Simulation summary

r2SCAN+rVV10 run on Cd3Zn2Te5 in I-4m2 finished: volume = 31.9 Å³/atom
PET-MAD-S 1.6 (machine-learned potential) run on CuAlSiSe4 in I-4 finished: volume = 23.3 Å³/atom
r2SCAN run on BeHg3S4 in I-42m, +0.5% isotropic strain within the (001) plane finished: volume = 22.5 Å³/atom
r2SCAN run on MgCuZn2 in P4/mmm finished: volume = 14.6 Å³/atom
PBEsol run on TaMoCN in P-3m1 finished: volume = 10.5 Å³/atom
rVV10 run on monoclinic As2Se3 in P21/c, +0.75% isotropic strain within the (010) plane finished: volume = 27.0 Å³/atom [experiment: unstrained As2Se3 (P21/c): volume 25.62 Å³/atom (diffraction)]
TM run on CsAgAsCl6 in C2 finished: volume = 32.7 Å³/atom
PBEsol run on B2PSb in R3m, at p = 12 GPa finished: volume = 13.5 Å³/atom
LDA run on Ba3Sb2O8 in R-3m, -1.2% isotropic strain within the (0001) plane finished: volume = 16.4 Å³/atom
r2SCAN run on CdIrNiPb in F-43m finished: volume = 16.9 Å³/atom
PBEsol run on In3Ga3P4Sb2 in P3m1 finished: volume = 25.5 Å³/atom
r2SCAN run on ZrPd6Sb in P4/mmm finished: volume = 16.1 Å³/atom